Q: What does r2SCAN+D4 give for colquiriite-type AlSrLiF6?
A: The calculated minimum vertical gap between the valence and conduction bands is 8.43 eV.
Measurements on it find an optical gap of 10.4 eV (optical absorption edge).

Task: estimate the BLYP result for Ru3Ba4O10 (Cmce).
Answer: single-crystal elastic constant C33 117 GPa, single-crystal elastic constant C44 44.7 GPa and single-crystal elastic constant C66 26.6 GPa

Task: estimate the r2SCAN+rVV10 result for CuFeSe2 (P-42m).
Answer: spin moment per Fe atom 3.25 μB

Q: What does r2SCAN0 give for NiSO4 (Cmcm) (remark: in its own antiferromagnetic order)?
A: The net spin moment is 0.00 Bohr magnetons per atom.

Q: What does PET-OMATPES (a learned potential that was trained on r2SCAN), at its own relaxed structure and not DFT's give for siderite (FeCO3) (R-3c)?
A: The formation energy from the elements is -1.40 eV atom⁻¹.
When it is measured, the formation enthalpy is -737 kJ/mol (siderite, 298 K).

Q: What does vdW-DF2 give for antifluorite Mg2Si?
A: The effective isotropic shear modulus μ is 43.2 GPa, the tensile modulus (isotropic) is 100 GPa, the orientation-averaged Poisson's ratio is 0.162, the single-crystal elastic constant C11 is 109 GPa, the single-crystal elastic constant C12 is 19.7 GPa and the single-crystal elastic constant C13 is 19.7 GPa.
Experiment gives it a shear modulus of 47.6 GPa (single crystal, isotropic average of measured single-crystal elastic constants), a Young's modulus of 120 GPa (antifluorite), a Poisson's ratio of 0.18, a C11 of 121 GPa (single crystal, 298 K, adiabatic) and a C12 of 22 GPa (single crystal, 298 K, adiabatic).

Task: estimate the PBE+D3 result for forsterite (Mg2SiO4) (Pnma).
Answer: effective isotropic shear modulus μ 78.8 GPa, tensile modulus (isotropic) 196 GPa, orientation-averaged Poisson's ratio 0.241, single-crystal elastic constant C11 195 GPa, single-crystal elastic constant C12 71.1 GPa and single-crystal elastic constant C13 67.2 GPa
In the lab, it shows a shear modulus of 82 GPa (α (olivine)), a Young's modulus of 201.39 GPa (forsterite) and a Poisson's ratio of 0.239 (orthorhombic, polycrystal, 293 K).

Task: estimate the PBE0 result for rutile MgF2 (P42/mnm).
Answer: single-crystal elastic constant C33 204 GPa, single-crystal elastic constant C44 55.3 GPa and single-crystal elastic constant C66 95.6 GPa
Experimentally, it has a C33 of 201 GPa (single crystal), a C44 of 56.64 GPa (single crystal, 300 K) and a C66 of 97.8 GPa (single crystal, 298 K, ultrasonic pulse).

Q: What does PBE0 give for Cu2NiSn (Fm-3m)?
A: The net spin moment is 0.00 Bohr magnetons per atom.

Task: estimate the r2SCAN0 result for InSmBa2Se5 (Cmc21) (remark: 4f levels left out).
Answer: calculated minimum vertical gap between the valence and conduction bands 2.98 eV

Q: What does vdW-DF3-opt2 give for In2HgS4 thiospinel?
A: The lattice constant a is 10.957 Å.
In experiments on In2HgS4 (Fd-3m), a = 10.812 Å.

Task: estimate the BLYP result for Ba5In4Te4S7 (Imm2).
Answer: lattice constant a 4.503 Å, lattice parameter b 40.949 Å and unit-cell parameter c 7.664 Å
In experiments on it, a = 4.376, b = 39.11, c = 7.345 Å (293 K, diffraction, on the paper's own axes).

Task: estimate the r2SCAN-L result for Ni3Ti-type Pd3Hf.
Answer: V/N 16.1 Å³/atom
In experiments on Pd3Hf (P63/mmc), the volume is 15.57 Å³/atom (diffraction).

Task: estimate the revPBE+D3 result for TiP-type MoC.
Answer: V/N 10.2 Å³/atom

Q: What does PBEsol give for CrSmO3 (Pnma) (remark: 4f moments left out)?
A: The spin moment per Cr atom is 2.17 μB.

Q: What does HSE06 give for spinel Ga2ZnO4 (Fd-3m)?
A: The calculated bandgap energy is 4.34 eV.